Computed values

Task: estimate the DFT-HSE06 result for Al2PbZrO6 (R3) (R3 order with 23% unlike pairs).
Answer: computed band gap 4.12 eV

Q: What does DFT-r2SCAN give for Ti5Cu3Ru2 (P3m1)?
A: The density is 7.041 g/cm³, the mean distance to the nearest neighbour is 2.618 Å, the lattice constant a is 2.844 Å, the lattice constant c is 21.28 Å and the mean distance from the Ru site to its 12 nearest neighbours is 2.716 Å.

Task: estimate the DFT-PBEsol result for Cs2AgBiBr6 (Fm-3m) (at 4.5 GPa) (remark: without LO-TO splitting).
Answer: highest zone-center phonon frequency 218 cm-1
In the lab, Cs2AgBiBr6 (Fm-3m) at ambient pressure shows a highest zone-centre phonon of 177.3 cm⁻¹ (single crystal, multi-wavelength Raman spectroscopy).

Q: What does DFT-r2SCAN give for HfZrPtS6 (Cm)?
A: The hole mass (harmonic mean over directions) is 0.707 m_e.

Task: estimate the DFT-r2SCAN result for Ru6In5P (Immm).
Answer: volume 15.8 Å³/atom

Task: estimate the GW (G₀W₀@HSE06) result for AgNCO (Pm).
Answer: onset of strong absorption (10 per μm) 4.266 eV, reflectance at 589 nm 13.47 %, refractive index at 589 nm 2.159, extinction coefficient at 589 nm 0.000, refractive index at 193 nm 2.287 and extinction coefficient at 193 nm 1.287

Q: What does DFT-HSE06 give for Fr2KScCl6 (Fm-3m)?
A: The formation energy is -2.22 eV/atom.

Task: estimate the DFT-r2SCAN result for Ti2NbSb (Ama2) (-2.25% biaxial strain in the (001) plane).
Answer: density of states within about 0.2 eV of the Fermi level 1.160 states/eV per atom, energy relative to the unstrained cell 10.51 meV/atom and mean in-plane stress, positive in tension -4.540 GPa

Task: estimate the DFT-r2SCAN result for V5Ru2Fe (I4/mmm) ([001] axis strained uniaxially by -1%).
Answer: mean transverse strain 0.265 %

Task: estimate the DFT-HSE06 result for Ru7Sn3 (C2/m).
Answer: volume 15.2 Å³/atom

Q: What does PET-OMat-S (machine-learned potential) give for CrFe5Tl2 (I4/mmm) (remark: without LO-TO splitting)?
A: The highest zone-center phonon frequency is 260 cm-1.

Q: What does DFT-PBEsol give for SiO2 (silicon(IV) oxide) (I41/amd) ([100] axis strained uniaxially by -0.5%)?
A: The energy relative to the unstrained cell is 0.179 meV/atom and the uniaxial stress, positive in tension is -0.568 GPa.

Q: What does DFT-r2SCAN give for CaAl2Te4 (P-42m)?
A: The elastic constant C11 is 38.39 GPa, the elastic constant C12 is 34.22 GPa, the elastic constant C13 is 18.18 GPa, the elastic constant C33 is 38.95 GPa and the elastic constant C44 is 0.08 GPa.

Task: estimate the DFT-HSE06 result for CrVO4-type indium orthovanadate (under biaxial strain of +3% in the (001) plane).
Answer: lattice constant a 5.891 Å, lattice constant b 8.839 Å, lattice constant c 6.512 Å, density 4.500 g/cm³, mean distance to the nearest neighbour 1.780 Å and shortest distance from In to its first shell of neighbours 2.170 Å
Experimentally, InVO4 (Cmcm) has a = 5.758, b = 8.53, c = 6.587 Å (powder X-ray diffraction, on the paper's own axes). Experimentally, unstrained InVO4 (phase not stated) has a density of 4.61 g/cm³ (crystalline phase).

Task: estimate the DFT-r2SCAN result for Ni5Al6 (Immm).
Answer: formation energy -0.65 eV/atom

Q: What does PET-OMAD-S (machine-learned potential) give for Mg4La2PtLi (Amm2) (remark: without LO-TO splitting)?
A: The highest zone-center phonon frequency is 338 cm-1.

Task: estimate the M06-SX result for zircon-type scandium orthovanadate (I41/amd).
Answer: computed band gap 4.88 eV
In the lab, ScVO4 (I41/amd) shows an optical gap of 3.49 eV (77 K, lowest band of the luminescence excitation spectrum).

Task: estimate the DFT (LDA) result for ordered RuIn0.2Al0.8 (P4/mmm).
Answer: density of states within about 0.2 eV of the Fermi level 0.863 states/eV per atom

Task: estimate the r2SCAN+D3(BJ) result for TiH4 (C2/c) (at a pressure of 2 GPa).
Answer: volume 6.2 Å³/atom

Q: What does DFT-PBEsol give for ordered GaSb0.5As0.5 (Ima2)?
A: The volume is 27.0 Å³/atom.

Task: estimate the DFT-r2SCAN result for Cu2ZnVS4 (I-42m) (on the lattice of Cu2ZnSnS4).
Answer: computed band gap 0.00 eV

Task: estimate the SevenNet-l3i5 (machine-learned potential) result for Ta6Te (C2/c).
Answer: volume 20.1 Å³/atom

Q: What does EAM (force field) give for ZrTa4Mo (Amm2)?
A: The volume is 18.2 Å³/atom.

Task: estimate the DFT-r2SCAN result for In5GaAlN7 (R3m) ([0001] axis strained uniaxially by -1.5%).
Answer: lattice constant a 3.201 Å, lattice constant c 54.27 Å, density 7.954 g/cm³, mean distance to the nearest neighbour 2.233 Å, shortest distance from In to its first shell of neighbours 2.288 Å and longest distance from In to its first shell of neighbours 2.316 Å

Task: estimate the DFT-r2SCAN result for Mn3N2 (trimanganese dinitride) (I4/mmm) ([001] axis strained uniaxially by -3%) (remark: not the ground state).
Answer: density of states within about 0.2 eV of the Fermi level 0.488 states/eV per atom, spin polarisation near the Fermi level -1.11 % and largest spin moment on one atom 3.032 μB
In the lab, unstrained Mn3N2 (I4/mmm) shows an ordered moment of 3.4 μB (for Mn, 11 K, neutron powder diffraction).

Q: What does DFT-r2SCAN give for ZrCrSb (Pnma)?
A: The volume is 20.0 Å³/atom.

Q: What does TASK give for Mg2VO3 (Immm)?
A: The computed band gap is 2.85 eV.

Q: What does SevenNet-l3i5 (machine-learned potential) give for GeSc2HfO6 (P-6m2)?
A: The shear modulus (Hill average) is 30.20 GPa, the Young's modulus (Hill average) is 84.44 GPa, the elastic constant C11 is 206.6 GPa, the elastic constant C12 is 181.6 GPa, the elastic constant C13 is 85.78 GPa and the elastic constant C33 is 170.3 GPa.

Q: What does DFT-r2SCAN give for Nb3CrC3 (R3m) (under biaxial strain of -0.75% in the (0001) plane)?
A: The density of states within about 0.2 eV of the Fermi level is 0.266 states/eV per atom, the energy relative to the unstrained cell is 2.502 meV/atom and the mean in-plane stress, positive in tension is -4.539 GPa.

Q: What does PET-OMat-S (machine-learned potential) give for CrCoGe (P-62m)?
A: The shear modulus (Hill average) is 67.28 GPa, the Young's modulus (Hill average) is 174.3 GPa, the elastic constant C11 is 217.0 GPa, the elastic constant C12 is 83.82 GPa, the elastic constant C13 is 117.8 GPa and the elastic constant C33 is 205.1 GPa.

Task: estimate the DFT-HSE06 result for Ru2Rh4Ni5 (P-1).
Answer: formation energy 0.18 eV/atom

Task: estimate the DFT (LDA) result for ZrPtS4 (C2/m) (remark: doubtful: it includes the strain energy of another functional's geometry).
Answer: energy relative to the P2/m order -21.37 meV/atom